{"compound": "Fe2P-type Pt2Ge", "space_group": "P-62m, No. 189", "method": "optB88-vdW", "volume per atom [Å3/atom]": 15.9}
{"compound": "LiNO3", "space_group": "R-3c, No. 167", "method": "rVV10", "volume per atom [Å3/atom]": 9.5}
{"compound": "ilmenite-type NiTiO3", "experiment": "volume = 10.11 Å³/atom (diffraction)", "method": "BEEF-vdW", "volume per atom [Å3/atom]": 10.4}
{"compound": "brucite Mg(OH)2", "experiment": "volume = 8.20 Å³/atom (diffraction)", "method": "PBE0", "volume per atom [Å3/atom]": 8.2}
{"compound": "calcite-type VBO3", "experiment": "volume = 8.64 Å³/atom (diffraction)", "method": "optB86b-vdW", "volume per atom [Å3/atom]": 8.9}
{"compound": "Y2Mo4O15", "space_group": "P2_1/c, No. 14", "experiment": "volume = 15.79 Å³/atom (293 K, diffraction)", "method": "revTPSS", "volume per atom [Å3/atom]": 16.3}
{"compound": "L12 PdCu3", "experiment": "volume = 12.56 Å³/atom (diffraction)", "method": "PET-OMat (a learned potential that was trained on PBE), at its own relaxed structure and not DFT's", "volume per atom [Å3/atom]": 12.8}
{"compound": "hexagonal P4O10", "experiment": "volume = 14.48 Å³/atom (diffraction)", "method": "vdW-DF-cx", "volume per atom [Å3/atom]": 14.8}
{"compound": "melilite-type Ca2ZnSi2O7", "experiment": "volume = 12.80 Å³/atom (diffraction)", "method": "BLYP", "volume per atom [Å3/atom]": 13.5}
{"compound": "Heusler LiPd2Ge", "method": "revPBE", "volume per atom [Å3/atom]": 14.3}
{"compound": "CaWO4", "space_group": "I4_1/a, No. 88", "experiment": "volume = 13.03 Å³/atom (diffraction)", "method": "MS2", "volume per atom [Å3/atom]": 13.0}
{"compound": "α-BiB3O6", "space_group": "C2, No. 5", "experiment": "volume = 11.13 Å³/atom (diffraction)", "method": "r2SCAN, at 300 K with vibrations", "volume per atom [Å3/atom]": 11.6}